{"compound": "L12 Ni3Sn", "space_group": "Pm-3m", "system": "(001)-plane biaxial strain: +0.5%", "method": "PBEsol+SOC", "calculated energy gap [eV]": 0.00, "measured": "unstrained Ni3Sn (P63/mmc): band gap = 0 eV (a metal, no gap)"}
{"compound": "triclinic Ca2MnCrF10", "space_group": "P-1", "system": "under 6 GPa", "method": "HSE03", "calculated energy gap [eV]": 3.70}